Computed values

Formula, Symmetry, Case, Method, Remark, Volume [Å^3/atom], experiment
Mn14CrCo, P4/mmm, -, MACE-MPA-0 (machine-learned potential), -, 11, -
Pb3GeO8, P2, -4.5% (001) biaxial strain, r2SCAN, -, 12, -
LaAgTiO4, P4/nmm, -, r2SCAN, -, 13, volume 13.31 Å³/atom (diffraction)
Fe6CSi2, P-62m, spin polarization neglected, r2SCAN, -, 10, -
MgVN2, R-3m, "AFM, alternating (0001) planes", r2SCAN, -, 9, -
Sn2Ge3Se5, Immm, -, PBEsol, -, 23, -
UReB4, Cmmm, -, r2SCAN, -, 10, -
SnPb5Se5Te, P3m1, -, optB88-vdW, -, 30, -
SrAuAs, P-6m2, +1.2% (0001) biaxial strain, TM, -, 25, -
LaCu5, F-43m, -, PET-MAD-S 1.6 (machine-learned potential), -, 15, -
Zr2Ta2FeCo, P4212, -, PBEsol, -, 16, -
Ag3PO4 (silver phosphate), P-43m, -, PBEsol+D3(BJ), -, 14, Ag3PO4 (P-43n): volume 13.68 Å³/atom (diffraction)
HgS, R3m, -, LDA, -, 25, HgS (F-43m): volume 25.05 Å³/atom (diffraction)
CaMoO3, I4/mcm, -, r2SCAN, -, 12, CaMoO3 (Pnma): volume 11.84 Å³/atom (diffraction)
Co2Ag2Cu3, R3m, at 9 GPa, r2SCAN, -, 13, -
RbKTiCl6, I-4, -, PET-OMAD-S+D3(BJ) (machine-learned potential), -, 24, -
AgCd2InS4, Cm, -, PBEsol+D3(BJ), -, 24, -
bcc Sn, Im-3m, at 4.5 GPa, PBEsol, -, 24, Sn (I41/amd) at ambient pressure: volume 27.05 Å³/atom (diffraction)
Cs6OSe2, P-3m1, at 0.5 GPa, PET-OMAD-S (machine-learned potential), -, 35, -
BaSrH2Br4, P1, "50% unlike-species pairs, P1 ordering", PBEsol, -, 27, -
Hf4ZrTi3O4, Cm, +1.6% (010) biaxial strain, r2SCAN, -, 15, -
GaH3, R-3c, at 10 GPa, r2SCAN, -, 7, -
CoPt2Ni3GeSi5, Pmm2, -, PBEsol, -, 13, -
Y2Mn2Ga2B, C2/m, -0.5% (100) biaxial strain, HISS, doubtful: it relaxed to a cell whose proportions differ from the given one's by over 8%, 17, -